Within GGA-PBE, TlCl in Cmcm (remark: doubtful) is found to have a mean electron mass of 0.29 electron masses. As measured, TlCl (Pm-3m) has an electron mass of 0.56 m_e (polaron mass, cyclotron resonance).

Si-II was studied in r²SCAN, where its volume equals 15.3 Å³ per atom. In experiments on Si (Fd-3m), the volume is 20.02 Å³/atom (298 K, diffraction).

Within MS2, YScAlN3 in C2/m is found to have a mean electron mass of 0.24 electron masses.

Within vdW-DF-cx, MnWCoNi in Fmmm is found to have a density of states at the Fermi level of 1.335 states/eV per atom.

Within r²SCAN, CaFeTaO5 in C2/c is found to have a net moment of 0.00 μB per atom.

Within GGA-PBEsol, a two-dimensional structure of WSe2 is found to have a hole mass (harmonic mean over directions) of 0.433 m_e.

Within GGA-PBEsol, cubic perovskite CsCdCl3 is found to have a volume of 28.3 Å³ per atom. As measured, CsCdCl3 (Pm-3m) has a volume of 28.12 Å³/atom (diffraction).

Within GGA-PBEsol, LiNbO3-type MgTiO3 in R3c is found to have an elastic constant C13 of 97.66 GPa, an elastic constant C33 of 265.1 GPa, an elastic constant C44 of 73.12 GPa, a Poisson's ratio (Hill average) of 0.289, a longitudinal speed of sound in a polycrystal of 8.483 km/s and a transverse speed of sound in a polycrystal of 4.622 km/s. In experiments on MgTiO3 (ilmenite structure, R-3), the longitudinal speed of sound is 8.38 km/s (polycrystal) and the transverse speed of sound is 4.49 km/s (polycrystal).